* tetragonal ordered Hg0.25Cd0.75Te (I-42m): HSE06 theoretical band gap 1.08 eV; vs experiment: Hg0.25Cd0.75Te (alloy, F-43m): optical gap = 1.15 eV (film, electrodeposited as x = 0.72, annealed at 300 C with Hg loss, optical absorption)
* orthorhombic ordered Rb0.5Cs0.5O3 (Cmmm): AM05 ΔEf -0.79 eV per atom
* orthorhombic YRuO3 (Pnma), (010)-plane biaxial strain: +1.6%: HSE06 highest spin magnetic moment among all atomic sites 0.699 μ_B, E_strained − E_unstrained 6.966 meV per atom, mean in-plane stress σ∥ (positive = tensile) 6.078 GPa; vs experiment: unstrained YRuO3 (Pnma): ordered moment = 0.33 μB (for Ru, 1.7 K, neutron powder diffraction)
* tetragonal MgCu2SnS4 (P-42m), same cell size and shape as MgCu2SnSe4: LDA average DOS within approximately ±0.2 eV of the Fermi level 0.183 states/eV per atom
* K6B2Sb2AsP (P1): r2SCAN hole conductivity effective mass (directional harmonic mean) 1.050 m_e, highest Γ-point phonon frequency of the simulation cell 1042 cm-1, energy relative to the composition-weighted average of K6B2AsP3 and K6B2Sb3As in their P1 forms -2.006 meV per atom
* CdZn2Se3 (P3m1), at 1.5 GPa: PBEsol (remark: without LO-TO splitting) ω_max(Γ) 234 cm-1
* Sr2LaNbO6 (C2/m): SevenNet-0 (machine-learned potential) lowest zone-center optical phonon frequency (negative if imaginary) 42.62 cm-1
* monoclinic Bi4Se3STe2 (Pm): SevenNet-l3i5+D3(BJ) (machine-learned potential) ΔEf -0.33 eV per atom
* tetragonal AuCu2Zn (P4/mmm): r2SCAN lattice constant a 3.799 Å, unit cell dimension c 3.753 Å, crystal density 11.94 g/cm3, average nearest-neighbor distance ⟨dNN⟩ 2.670 Å
* tetragonal Cs2SrF4 (I4/mmm), P = 2 GPa: r2SCAN (remark: without LO-TO splitting) ω_max(Γ) 414 cm-1
* cubic Ba2MgSeO6 (Fm-3m): r2SCAN (remark: without LO-TO splitting) ω_max(Γ) 675 cm-1
* Y2Sc2InN5 (Immm): RS-DDH theoretical band gap 1.45 eV
* hexagonal CuCN (P6mm), same cell size and shape as AuCN: rVV10 theoretical band gap 1.41 eV
* tetragonal RbScF2Cl2 (P4/mmm): DD-RSH-CAM theoretical band gap 9.22 eV
* rhombohedral ordered Ga0.25Al0.75N (R3m), same cell size and shape as InAl3N4: r2SCAN+D3(BJ) (remark: without LO-TO splitting) ω_max(Γ) 766 cm-1
* monoclinic KSnFI2 (P2_1/m), (001)-plane biaxial strain: +1.5%: r2SCAN+D3(BJ) V/N 32.3 A^3/atom